Within TM, orthorhombic iron nickel boride FeNi$_{3}$B$_{4}$ [Pmm2] is found to have a density of electronic states g(E) within roughly 0.2 eV on either side of the Fermi level of 0.324 states/eV per atom, an electron spin polarization in an energy window around E$_{F}$ of -3.11 % and a max. atomic spin moment m$_{s}$ of 1.312 Bohr magnetons. triclinic CH$_{7}$In$_{3}$O [P$\bar{1}$] was studied in DD-r²SCANH, where its theoretical bandgap energy equals 3.04 eV. tetragonal calcium vanadium oxide Ca$_{2}$VO$_{4}$ [I$\bar{4}$2d] (spins alternating (001) planes) was studied in hybrid DFT (HSE06), where its strong-absorption edge at α = 10 × 10⁴ cm⁻¹ equals 6.249 eV, its reflectance at 589 nm equals 8.455 %, its n at 589 nm equals 1.820, its optical extinction coefficient at a wavelength of 589 nm equals 0.000, its n at 193 nm equals 2.374 and its optical extinction coefficient at a wavelength of 193 nm equals 0.314. hexagonal intermetallic Y$_{5}$Zn$_{3}$ [P6$_{3}$/mcm] was studied in DFT (PBEsol), where its average volume per atom equals 24.6 Å3/atom. orthorhombic CH$_{4}$N$_{2}$Se [P2$_{1}$2$_{1}$2] was studied in HSE06+D3, where its theoretical direct band gap equals 4.383 eV. Ga5AlAs4Sb2 [P3m1] (-1.2% biaxial strain in the (0001) plane) was studied in DFT (PBEsol), where its average volume per atom equals 24.2 Å3/atom. tetragonal mercury zinc sulfide Hg$_{3}$Zn$_{2}$S$_{5}$ [I$\bar{4}$m2] (+0.5% uniaxial strain along [001]) was studied in DFT (r2SCAN), where its electron effective mass equals 0.08 m_e. Within SCAN, B2PAs [P3m1] (-2.4% biaxial strain in the (0001) plane) is found to have an E(ε) − E(0) of 21.63 meV/atom and a mean in-plane stress (negative in compression) of -11.88 GPa. C5H10N2NiO8 [P-1] (at 2 GPa) was studied in PBEsol+DMFT, where its largest long-lived d-shell local moment in the paramagnetic state equals 1.856 Bohr magnetons and its maximum instantaneous local moment of a d shell equals 1.896 Bohr magnetons. Within PET-OMat-S (machine-learned potential), tetragonal Cu$_{2}$Hf$_{2}$GeSiAs$_{2}$ [P$\bar{4}$m2] is found to have an elastic tensor component C$_{44}$ of 65.11 GPa, a Hill-averaged Poisson ratio of 0.281, an aggregate compressional wave velocity V$_{P}$ of 4.667 km s⁻¹, a transverse wave speed c$_{T}$ in a polycrystalline solid of 2.574 km s⁻¹ and a Debye temperature from elastic constants of 336.8 K. Within DFT (PBEsol), orthorhombic intermetallic WCoPt$_{6}$ [Fmmm] (on the lattice of WCoNi6) is found to have an average nearest-neighbor distance ⟨d$_{NN}$⟩ of 2.432 Å and a mean bond length between the Pt site and its 12 nearest neighbours of 2.494 Å. Within DFT (r2SCAN), NiAs-type MgTe (+1% uniaxial strain along [11-20]) is found to have an electron effective mass of 0.29 m_e. TeAsI [Pm] (Pm order with 67% unlike pairs) was studied in rev-vdW-DF2, where its average volume per atom equals 32.3 Å3/atom. tetragonal manganese gallium germanide MnGaGe [P4/nmm] (spins alternating (110) planes) was studied in DFT (PBEsol), where its density of electronic states g(E) within roughly 0.4 eV on either side of the Fermi level equals 0.714 states/eV per atom, its max. atomic spin moment m$_{s}$ equals 1.497 Bohr magnetons and its energy referenced to the solution from a ferromagnetic initial guess equals 61.21 meV per Mn atom. As measured, MnGaGe (Cu2Sb type, P4/nmm) has an ordered moment of 1.66 μB (for Mn, M(I) site). Within rev-vdW-DF2, Ag2MoTe4 [I-42m] (remark: doubtful: the gap is so narrow that the bands may be inverted) is found to have an electron effective mass of 0.48 m_e. rhombohedral Sb [R$\bar{3}$m] was studied in r²SCAN+D3(BJ), where its average volume per atom equals 32.3 Å3/atom. In experiments on Sb (Pm-3m), the volume is 31.55 Å³/atom (diffraction). Within vdW-DF2, triclinic FeTeCl$_{7}$ [P1] is found to have a net magnetic moment μ of 0.56 Bohr magnetons per atom. Within hybrid DFT (HSE06), rhombohedral rhodium cobalt silicide Rh$_{4}$CoSi$_{2}$ [R$\bar{3}$m] (spins parallel) is found to have a theoretical bandgap energy of 0.00 eV. orthorhombic intermetallic CoCu$_{3}$ [Cmmm] was studied in hybrid DFT (HSE06) (remark: doubtful: it includes the strain energy of another functional's geometry), where its formation energy from the elements equals 0.10 eV/atom. tetragonal InAlBaPo$_{4}$ [P4$_{2}$22] was studied in DFT-LDA (remark: doubtful: it includes the strain energy of another functional's geometry), where its formation energy from the elements equals -0.58 eV/atom. tetragonal Cu$_{2}$SiS$_{4}$ [I$\bar{4}$2m] was studied in MACE-MPA-0 (machine-learned potential) (remark: doubtful: it relaxed to a cell whose proportions differ from the given one's by over 8%), where its elastic tensor component C$_{44}$ equals 26.99 GPa, its Hill-averaged Poisson ratio equals 0.304, its aggregate compressional wave velocity V$_{P}$ equals 4.317 km s⁻¹, its transverse wave speed c$_{T}$ in a polycrystalline solid equals 2.290 km s⁻¹ and its Debye temperature from elastic constants equals 282.2 K. Ta2MoSi5C8 [R3m] was studied in PET-OMAD-S (machine-learned potential), where its bulk modulus B$_{0}$ equals 206 GPa. rhombohedral Ga$_{4}$NPSb$_{2}$ [R3m] was studied in PET-MAD-S 1.6 (machine-learned potential), where its average volume per atom equals 22.1 Å3/atom. rhombohedral barium bismuth iodide Ba$_{2}$BiI [R$\bar{3}$m] was studied in WC, where its directionally averaged hole effective mass (harmonic mean) equals 0.491 m_e. cubic intermetallic Ir$_{7}$Sn [Fm$\bar{3}$m] (on the lattice of Pt7Sn) was studied in r²SCAN+SOC, where its density of electronic states g(E) within roughly 0.2 eV on either side of the Fermi level equals 0.839 states/eV per atom. rhombohedral copper selenide Cu$_{2}$Se$_{3}$ [R$\bar{3}$m] (on the lattice of Cu2Te3) was studied in HSEsol, where its theoretical bandgap energy equals 0.00 eV. Within vdW-DF-cx, HfMoW₂Si₄ [Pmmm] (remark: doubtful: it includes the strain energy of another functional's geometry) is found to have a formation energy from the elements of -0.05 eV/atom. Within DFT-LDA, orthorhombic Al$_{5}$PAs$_{4}$ [Imm2] (remark: doubtful: it includes the strain energy of another functional's geometry) is found to have a formation energy from the elements of -0.49 eV/atom. Within PET-OMat-S (machine-learned potential), monoclinic Pt$_{4}$Cs$_{2}$SeS$_{5}$ [Cm] is found to have an average volume per atom of 27.2 Å3/atom. tetragonal Li$_{3}$PS$_{4}$ [I$\bar{4}$2m] was studied in DFT (PBEsol), where its arithmetic mean of the Voigt and Reuss shear moduli equals 12.53 GPa, its modulus of elasticity (Hill average) equals 33.57 GPa, its elastic tensor component C$_{11}$ equals 50.73 GPa, its elastic tensor component C$_{12}$ equals 25.04 GPa and its elastic tensor component C$_{13}$ equals 30.88 GPa. In experiments on Li3PS4 (amorphous), the Young's modulus is 23 GPa (75Li2S-25P2S5 glass, approximate, ultrasonic velocities). rhombohedral Cd$_{4}$PbS$_{3}$Se$_{2}$ [R3m] was studied in PET-OMAD-S (machine-learned potential) (remark: without LO-TO splitting), where its top zone-centre optical mode equals 276 1/cm. Within hybrid DFT (HSE06), monoclinic platinum bismuth antimonide Pt$_{16}$BiSb [C2/m] is found to have a theoretical bandgap energy of 0.00 eV.